Simulation summary

Calculations on a sheet of Ga2TeSe (two layers, turned 180°, Se over Ga) with PBEsol+D3(BJ) (remark: doubtful) yield a conduction band minimum below the vacuum level of 3.86 eV.
Calculations on BiRu3Ti2Sb [No. 160] (1/1 SL) with r2SCAN yield a formation energy from the elements of -0.43 eV/atom.
Calculations on InGdO3 [No. 156] (1/1 SL) with PBEsol+SOC yield a net magnetic moment μ of 1.39 μB per atom.
Calculations on CdPt2Ca2 [No. 71] with PET-OMAD-S (machine-learned potential) yield a cell volume per atom of 21.7 Å3/atom.
With optB88-vdW, we obtain for GaInRb2As2H2 [No. 156] (2/2 SL) (remark: doubtful: it includes the strain energy of another functional's geometry) a formation energy from the elements of -0.46 eV/atom.
Calculations on BiLuYO2 [No. 65] (1/1 SL) with mBEEF (remark: doubtful: it includes the strain energy of another functional's geometry) yield a formation energy from the elements of -2.87 eV/atom.
With r2SCAN, we obtain for SnPb3SeSTe2 [No. 8] (1/1 SL) (remark: doubtful) a hole eff. mass (directional harmonic avg.) of 0.170 m₀.
As measured, ZrGeO4 (I41/a) has a volume of 10.41 Å³/atom (diffraction). Calculations on scheelite ZrGeO4 with r2SCAN yield a cell volume per atom of 10.5 Å3/atom.
With r2SCAN, we obtain for Pt2TiSc3 [No. 123] a formation energy from the elements of -0.84 eV/atom.
Calculations on Nb2NiPtGe2 [P21/c] (2 + 2 superlattice) with PET-OMat-S (machine-learned potential) yield a formation energy from the elements of -0.53 eV/atom.
With PBEsol, we obtain for Ni2WCrBa2As4 [No. 21] (2/2 SL) a formation energy from the elements of -0.56 eV/atom.
Calculations on Nb2Ti [No. 63] with r2SCAN yield a D(E) averaged from about 0.4 eV below to about 0.4 eV above EF of 1.412 states/eV per atom.
Calculations on Sn4AuNi [No. 123] with LDA (VWN) yield a calculated band gap of 0.00 eV.
With r2SCAN+D3(BJ), we obtain for a sheet of Ni2SnTe2 (two layers, turned 180°, Te over Sn) a work function φ of 5.01 eV.
Calculations on Co4ZrTiSi4 [P4/mmm] (1 + 1 superlattice) with BEEF-vdW yield a D(E) averaged from about 0.4 eV below to about 0.4 eV above EF of 0.633 states/eV per atom.
With r2SCAN, we obtain for Cu3PdMg2 [No. 166] a formation energy from the elements of -0.27 eV/atom.